DFT results

* Cs4PtPdC4 (P-3m1): mBJ reciprocal of the direction-averaged inverse hole effective mass 0.541 m0
* zinc-blende CdS (F-43m), +3% biaxial strain in the (111) plane, other dimensions held: RPBE+D3 reciprocal of the direction-averaged inverse hole effective mass 0.344 m0; vs experimental value: unstrained CdS (wurtzite, zincblende): hole mass 0.8 m_e (300 K)
* GeSi7 (R3m), +2% biaxial strain in the (0001) plane, other dimensions held: LDA reciprocal of the direction-averaged inverse hole effective mass 0.205 m0, energy difference ΔE with respect to the unstrained lattice 11.70 meV atom⁻¹, mean in-plane stress (negative in compression) 4.409 GPa
* Mo4SeTe7 (Pm), +3% biaxial strain in the (001) plane: rev-vdW-DF2 (remark: doubtful) reciprocal of the direction-averaged inverse hole effective mass 1.415 m0, energy difference ΔE with respect to the unstrained lattice 20.09 meV atom⁻¹
* InAl2GaO6 (R3), +1% biaxial strain in the (0001) plane: PBE (remark: doubtful) reciprocal of the direction-averaged inverse hole effective mass 1.797 m0
* rocksalt LiCl, -2% biaxial strain in the (001) plane: LDA reciprocal of the direction-averaged inverse hole effective mass 1.040 m0
* La4O3S3 (P2/m), at 4.5 GPa: PBEsol (remark: doubtful) reciprocal of the direction-averaged inverse hole effective mass 0.656 m0
* Mg3Cd2O5 (I4/mmm), -1.2% biaxial strain in the (100) plane: PBEsol (remark: doubtful) reciprocal of the direction-averaged inverse hole effective mass 0.671 m0
* Li2NbBiO6 (R3), -0.8% uniaxial strain along [1-100]: PBEsol (remark: doubtful) reciprocal of the direction-averaged inverse hole effective mass 1.956 m0
* Y2ScInN4 (Cm), -2.25% uniaxial strain along [100], other dimensions held: LDA reciprocal of the direction-averaged inverse hole effective mass 0.595 m0
* SnSi9 (I-4), on the lattice of GeSi9: GFN1-xTB (tight binding) reciprocal of the direction-averaged inverse hole effective mass 0.275 m0
* wurtzite InP (P63mc): PBE+D3 reciprocal of the direction-averaged inverse hole effective mass 0.155 m0; vs experimental value: InP (P63mc): hole mass 0.81 m_e (nanostructure, along c, magneto-photoluminescence up to 29 T)
* Cd5SnO6, two-dimensional crystal: r²SCAN reciprocal of the direction-averaged inverse hole effective mass 3.843 m0
* KLaZr2O6 (I-42m): PBE reciprocal of the direction-averaged inverse hole effective mass 1.363 m0
* BiSbTe3, two-dimensional crystal, +0.75% biaxial strain in its plane: WC reciprocal of the direction-averaged inverse hole effective mass 0.598 m0
* MgZnO2 (P3m1), +3% biaxial strain in the (0001) plane, other dimensions held: mBJ reciprocal of the direction-averaged inverse hole effective mass 1.564 m0
* Sr2ScNbO6 (I4/m), +1.5% uniaxial strain along [100]: LAK (remark: doubtful) reciprocal of the direction-averaged inverse hole effective mass 2.064 m0
* CuMn2BiSe4 (Cm), +2% uniaxial strain along [010]: PBEsol reciprocal of the direction-averaged inverse hole effective mass 1.234 m0, largest single-site spin moment (m_max) 3.887 μ_B, energy difference ΔE with respect to the unstrained lattice 1.220 meV atom⁻¹, uniaxial stress (tension positive) 0.831 GPa
* InSe, sheet, -0.75% biaxial strain in its plane: PW91 reciprocal of the direction-averaged inverse hole effective mass 3.775 m0
* Li2NiZrO4 (C2/m), -1.6% uniaxial strain along [010]: PBE reciprocal of the direction-averaged inverse hole effective mass 1.431 m0, largest single-site spin moment (m_max) 1.514 μ_B, energy difference ΔE with respect to the unstrained lattice 2.229 meV atom⁻¹, uniaxial stress (tension positive) -4.195 GPa
* Sr2HfPbO6 (Fm-3m): LAK reciprocal of the direction-averaged inverse hole effective mass 1.300 m0
* BiSbSeTe2, two-dimensional crystal, +1.5% uniaxial strain in its plane, at right angles to a shortest lattice vector: PBEsol (remark: doubtful) reciprocal of the direction-averaged inverse hole effective mass 0.476 m0
* GeSiO4 (I-4m2): PBEsol (remark: doubtful) reciprocal of the direction-averaged inverse hole effective mass 2.485 m0
* NaLi7O4 (Cm): PBE (remark: doubtful) reciprocal of the direction-averaged inverse hole effective mass 3.008 m0
* SnSi3O8 (C2): LAK (remark: doubtful) reciprocal of the direction-averaged inverse hole effective mass 4.211 m0
* BaCaTi2O6 (Amm2): r²SCAN reciprocal of the direction-averaged inverse hole effective mass 1.311 m0
* HfTiO4 (C2/m): rev-vdW-DF2 reciprocal of the direction-averaged inverse hole effective mass 1.828 m0
* VLiI2F (P2/m): PBEsol (remark: doubtful) reciprocal of the direction-averaged inverse hole effective mass 6.258 m0
* Mg4SnSiO8 (P3m1): PBE reciprocal of the direction-averaged inverse hole effective mass 3.353 m0
* ScInO3 (Cm): PBE reciprocal of the direction-averaged inverse hole effective mass 3.286 m0
* Sc3InN4 (C2/m), -2% biaxial strain in the (001) plane: LDA reciprocal of the direction-averaged inverse hole effective mass 0.589 m0
* Ge2SeTe (Pmn21), +1.12% shear strain between [001] and [010]: rev-vdW-DF2 (remark: doubtful: the gap is so narrow that the bands may be inverted) reciprocal of the direction-averaged inverse hole effective mass 0.180 m0